First-principles data

| Compound | Symmetry | System | measured | Method | Remark | Result |
|---|---|---|---|---|---|---|
| monoclinic BiSbGe₂O₇ | C2, monoclinic | - | - | revTPSS | doubtful: it includes the strain energy of another functional's geometry | energy relative to the composition-weighted average of Bi₂Ge₂O₇ and Sb₂Ge₂O₇ in their C2/m forms -2.067 meV atom⁻¹ |
| orthorhombic Ni₈Sn₂Sb | Immm, orthorhombic | neutral v_Ni (10-fold site), 33-atom host supercell, chemical potentials taken from the elemental phases | - | PET-OMat-S (machine-learned potential) | - | E_form 0.49 eV |
| hexagonal Y₂RhGa₃ (101̄0) | P6₃/mmc, hexagonal | 9.4 Å thick film | - | HSE06 | - | workfunction 3.10 eV |
| tetragonal In₂GaAl₂N₅ | I4̄m2, tetragonal | neutral Al_In, 50-atom host supercell, chemical potentials taken from the elemental phases | - | PBEsol | - | E_form -2.99 eV |
| cubic SnO₂ (001) | Fd3̄m, cubic | 4.5 Å thick film | SnO2 (rutile, P42/mnm): ionisation energy = 8.5 eV | r²SCAN | - | IP 6.59 eV |
| CaMg11Pd | P-1 | neutral He interstitial, 26-atom cell | - | r²SCAN | - | maximum host-atom displacement 0.335 angstrom |
| SrNiSi2 | P21/m | - | - | r²SCAN | - | volume per atom 18.3 Å³ per atom |
| cubic RuPdGa₂ (110) | Fm3̄m, cubic | 4.3 Å thick film | - | r²SCAN | - | mean density of states in a window of roughly ±0.2 eV centred on EF 0.544 states/eV per atom |